DFT results

At the r2SCAN level, Mg3Ta2O8 (#15) shows a V/N of 12.3 Å³ per atom.

According to r2SCAN, LaTaO4 (#13) has a V/N of 13.8 Å³ per atom. In the lab, LaTaO4 (Cmc21) shows a volume of 13.61 Å³/atom (diffraction).

According to r2SCAN, Pd2B (Pnnm) has a V/N of 12.7 Å³ per atom. When Pd2B (Pnnm) is measured, the volume is 12.47 Å³/atom (diffraction).

According to r2SCAN, SrAlGeH (#156) has a V/N of 19.4 Å³ per atom.

According to r2SCAN+U, La3WO7 (#11) has a V/N of 14.9 Å³ per atom.

At the r2SCAN level, BaBi2O5 (#63) shows a V/N of 17.7 Å³ per atom.

At the r2SCAN+rVV10 level, HfP2O6F2 (#164) shows a V/N of 13.3 Å³ per atom.

According to r2SCAN, double perovskite Ca2MgTeO6 has a V/N of 11.7 Å³ per atom.

At the r2SCAN level, LiH2PO3 (#33) shows a V/N of 10.2 Å³ per atom.

According to r2SCAN, SrGa2As2 (#10) has a V/N of 24.4 Å³ per atom.

According to r2SCAN+U, YVO3 (C2/c) has a V/N of 11.4 Å³ per atom. Experimentally, YVO3 (Pnma) has a volume of 11.14 Å³/atom (diffraction).

At the r2SCAN level, TaNiGe (#62) shows a V/N of 14.0 Å³ per atom.

At the r2SCAN level, Zr4O5N2 (#108) shows a V/N of 11.9 Å³ per atom.

According to r2SCAN, stannite CuZn2InS4 (#121) has a V/N of 20.4 Å³ per atom.

According to r2SCAN, Sr4Sn3O10 (I4/mmm) has a V/N of 14.0 Å³ per atom.

At the r2SCAN level, La3CrN5 (#140) shows a V/N of 14.8 Å³ per atom.